DFT results

huntite-type TmAl₃(BO₃)₄ by r2SCAN (remark: 4f levels left out) → rate of change of the band gap with pressure 11.2 meV/GPa, calculated dE_g/d ln V -2.24 eV, calculated direct band gap deformation potential ∂Eg,dir/∂ln V -2.22 eV, bulk modulus B 200 GPa
monoclinic Ag(NH₃)Br (space group P2₁/m) by r2SCAN+rVV10 → rate of change of the band gap with pressure -0.3 meV/GPa, calculated dE_g/d ln V 0.01 eV, calculated direct band gap deformation potential ∂Eg,dir/∂ln V -1.18 eV, bulk modulus B 19.6 GPa
triclinic MgFe₂NbO₆ (space group P1) by r2SCAN+U → rate of change of the band gap with pressure -12.6 meV/GPa, calculated dE_g/d ln V 2.08 eV, slope of ln(magnetic moment) vs. ln(volume) 0.11, bulk modulus B 165 GPa
tetragonal KMgP (space group P4/nmm) by r2SCAN → rate of change of the band gap with pressure 162 meV/GPa, calculated dE_g/d ln V -5.30 eV, calculated direct band gap deformation potential ∂Eg,dir/∂ln V -5.61 eV, bulk modulus B 32.8 GPa
monoclinic Ag₆Se₂S (space group C2/c) by r2SCAN → rate of change of the band gap with pressure -156 meV/GPa, calculated dE_g/d ln V 3.39 eV, calculated direct band gap deformation potential ∂Eg,dir/∂ln V 3.39 eV, bulk modulus B 21.7 GPa
monoclinic In₂S₃ (space group P2₁/m) by r2SCAN → rate of change of the band gap with pressure 5.3 meV/GPa, calculated dE_g/d ln V -0.13 eV, bulk modulus B 24.2 GPa; vs observed: In2S3 (I41/amd): bulk modulus 63 GPa (powder, high-pressure X-ray diffraction); In2S3 (spinel, Fd-3m): pressure slope of the gap 76 meV/GPa (298 K, indirect gap, optical absorption)
orthorhombic BaB₅O₇F₃ (space group Cmc2₁) by r2SCAN → rate of change of the band gap with pressure 168 meV/GPa, calculated dE_g/d ln V -4.52 eV, calculated direct band gap deformation potential ∂Eg,dir/∂ln V -4.52 eV, bulk modulus B 26.9 GPa
orthorhombic Pb₃O₂I₂ (space group Pnma) by r2SCAN+rVV10 → rate of change of the band gap with pressure -83.9 meV/GPa, calculated dE_g/d ln V 1.87 eV, calculated direct band gap deformation potential ∂Eg,dir/∂ln V 0.74 eV, bulk modulus B 22.3 GPa